Calculations on Sr2CaGaN3 in P4/mmm, no. 123 (+3.6% [110]/[001] shear strain) with SOGGA yield a computed band gap of 0.00 eV.

Calculations on RhCu2Al4 in Cmmm, no. 65 with PET-OMat-S (machine-learned potential) yield a bulk modulus of 125 GPa.

With r2SCAN meta-GGA, we obtain for NbMo3CN3 in P3m1 a density of states within about 0.2 eV of the Fermi level of 0.309 states/eV per atom.

With r2SCAN meta-GGA, we obtain for SnSiGe2 in P-4m2 (at 1 GPa) a change in volume of -1.438 %.

Calculations on Sc2AlN3 in Cmcm, no. 63 with DFT (PBEsol) yield a mean electron mass of 0.25 m_e.

Calculations on Mo2CSi in P6_3/mmc, no. 194 with HSE06 hybrid DFT yield a computed band gap of 0.00 eV.

With r2SCAN+SOC, we obtain for Ca4AuGa in P4/mmm, no. 123 an energy of formation of -0.48 eV/atom.

With GW (G0W0 from r2SCAN), we obtain for GeAs2Te4 in R-3m, no. 166 ((0001)-plane biaxial strain: -1.2%) a computed band gap of 0.46 eV.

With HSE06 hybrid DFT, we obtain for Ba2SnO4 in Pbam, no. 55 a volume of 16.7 Å³/atom. As measured, Ba2SnO4 (I4/mmm) has a volume of 16.17 Å³/atom (diffraction).

With HSE06+BSE, we obtain for Sr2Ga2Al2TeS7 in Cm (+2.4% uniaxial strain along [100]) a refractive index at 589 nm with excitons of 2.513.

Calculations on Zr2VN in Immm, no. 71 with HISS yield a density of states within about 0.2 eV of the Fermi level of 0.700 states/eV per atom and a mean Fermi velocity of 3.221 10⁵ m/s.

With r2SCAN meta-GGA, we obtain for YInS2 in R-3m, no. 166 a density of 4.318 g/cm³, a mean distance to the nearest neighbour of 2.865 Å, a lattice constant a of 3.984 Å, a lattice constant c of 22.48 Å and a mean distance from the S site to its 6 nearest neighbours of 2.980 Å.